crystal & space group & case & functional & remark & result & experimental value \\
\hline
ZnPdV2O6 & C2/m & - & r²SCAN+U & the magnetic order is undecided & net spin moment 0.0 μ_B/atom & - \\
Ge5Te3 & P21/m & - & r²SCAN+rVV10 & - & ΔHf 0.0 eV/atom & - \\
In2Ta2O5 & Pm & - & DFT-r2SCAN & - & calculated density 7.15 g/cm^3; decomposition energy ΔEd (compound minus competing phases) 124 meV per atom; E_coh per atom 6.16 eV/atom; DOS at EF 0.11 per eV per atom & - \\
Ca4SnO5 & P21/m & - & DFT-r2SCAN & - & ΔHf -2.8 eV/atom & - \\
BaAg4 & I4/mmm & - & DFT-r2SCAN & - & net spin moment 0.0 μ_B/atom & - \\
Ti4CrC5 & I4/m & - & DFT-r2SCAN & - & average volume per atom 10 Å³ per atom & - \\
VMoCoAgZnSi & P4/nmm & - & DFT-r2SCAN & the magnetic order is undecided & max. atomic moment 1.41 μB; spontaneous magnetization 0.26 T; abs((N_↑ − N_↓)/(N_↑ + N_↓)) at EF 3 %; E(lowest non-FM order) − E(FM) 0.0 meV per magnetic atom & - \\
Ni4Pd7Zn & P4/mmm & double counting: fixed, kelvin: 600 & PBEsol+DMFT at 600 K with a fixed double counting & - & minimum of the magnetic-ion character at the VBM and at the CBM (DMFT, 0 if gapless or if the gap is set by a wide band) 0.00 % & - \\
Mn5AgGe4 & P-3 & - & DFT-r2SCAN & - & average volume per atom 15 Å³ per atom & - \\
Mg2ZnO3 & Imm2 & - & DFT-r2SCAN & - & calculated density 3.79 g/cm^3; E_coh per atom 4.67 eV/atom & - \\
LiFe3Ni3SiP3 & P-6m2 & - & DFT-r2SCAN & - & ΔHf -0.5 eV/atom & - \\
3R-NbSe2 & R3m & - & r²SCAN+DMFT on the frontier bands at 600 K & - & instantaneous m_loc along one axis (DMFT, frontier bands) 0.96 μB & - \\
Co7Ge & Cmce & - & DFT-r2SCAN & - & B0 193 GPa & - \\
Ti3BO & Cmcm & - & DFT-PBEsol & - & calculated density 5.05 g/cm^3; decomposition energy ΔEd (compound minus competing phases) 26 meV per atom; DOS at EF 0.70 per eV per atom & - \\
CuCrTiO4 & P4122 & - & r²SCAN+U & - & ΔHf -2.3 eV/atom & - \\
ZrAu2Al2 & Pbcm & - & DFT-r2SCAN & - & calculated Eg 0.0 eV & - \\
Sn(OH)Br & P42/nmc & - & r²SCAN+rVV10 & - & ΔHf -1.1 eV/atom & - \\
NbVAsP & P21/m & - & DFT-r2SCAN & - & max. atomic moment 1.35 μB; spontaneous magnetization 0.00 T; abs((N_↑ − N_↓)/(N_↑ + N_↓)) at EF 0.00 %; E(lowest non-FM order) − E(FM) -126 meV per magnetic atom & - \\
Sc2Fe3Co & R-3m & - & DFT-r2SCAN & - & net spin moment 1.1 μ_B/atom & - \\
Ca3ScPS3 & P4/mmm & (110) surface & DFT-r2SCAN & - & specific surface energy 0.5 J/m² & - \\
La2CuGaO6 & R32 & (10-10) face & r²SCAN+U & - & specific surface energy 1.4 J/m² & - \\
Rh2Si3Bi & Pm & - & DFT-r2SCAN & - & ΔHf -0.5 eV/atom & - \\
BeSiN2 & Pmc21 & - & AFQMC on the volume (with the RPA's size correction and r²SCAN's curve) & - & volume from auxiliary-field quantum Monte Carlo 8.35 Å³ per atom; AFQMC bulk modulus 238 GPa & BeSiN2 (Pna21): volume = 8.36 Å³/atom (diffraction) \\
ZrNiSi & F-43m & - & the relaxation of a second structure type (r²SCAN) & - & DFT-calculated bandgap Eg of the ZrBeSi-type polymorph 0.00 eV & - \\
Cs2AuBi & Cmcm & - & HSE06 with spin-orbit coupling & - & bandgap calculated using HSE06 with SOC 1.28 eV; valence-band-edge spin splitting calculated with HSE06 0.000 meV; HSE06 k-linear spin-splitting coefficient at the VBM 0.00 eV Å; relative weight of the Rashba component in the HSE06 valence-band-edge spin texture 0.00 %; HSE06 spin splitting at the conduction band minimum 0.000 meV; HSE06 k-linear spin-splitting coefficient at the CBM 0.00 eV Å & - \\
LaY2GaO6 & Cmc21 & - & DFT-r2SCAN & - & ΔHf -3.4 eV/atom & - \\
Zr2Mn5Sn3 & P4mm & - & DFT-r2SCAN & - & net spin moment 1.1 μ_B/atom & - \\
SrPtAs2O5 & Pmmn & - & DFT-r2SCAN & - & ΔHf -1.6 eV/atom & - \\
half-Heusler LiMgBi & - & - & r²SCAN+rVV10 & - & B0 34 GPa & - \\
Ga6B & C2/m & - & DFT-r2SCAN & - & calculated density 5.83 g/cm^3; decomposition energy ΔEd (compound minus competing phases) 44 meV per atom; E_coh per atom 3.27 eV/atom; DOS at EF 0.15 per eV per atom & - \\
Ga3VO7 & C2 & - & DFT-r2SCAN & - & calculated density 5.27 g/cm^3; decomposition energy ΔEd (compound minus competing phases) 56 meV per atom; E_coh per atom 5.17 eV/atom & - \\
Mg2VO3 & Ibam & - & the RPA on the spins' coupling (on r²SCAN+U's orbitals) & - & RPA ferromagnetic stabilization energy -213 meV per magnetic atom & - \\